{"formula": "manganocolumbite (MnNb2O6)", "expt.": "volume 11.73 Å³/atom (diffraction)", "xc": "DFT-HSE06", "atomic volume [Å^3/atom]": 11.8}
{"formula": "Hg7InS6Cl5", "sg": "#2", "expt.": "volume 25.02 Å³/atom (293 K, diffraction)", "xc": "optB86b-vdW", "atomic volume [Å^3/atom]": 25.6}
{"formula": "TiRh", "sg": "P4/mmm", "expt.": "volume 14.60 Å³/atom (diffraction)", "xc": "r²SCAN+D3", "atomic volume [Å^3/atom]": 14.5}
{"formula": "MnGeAs2", "sg": "#122", "xc": "BEEF-vdW", "atomic volume [Å^3/atom]": 24.4}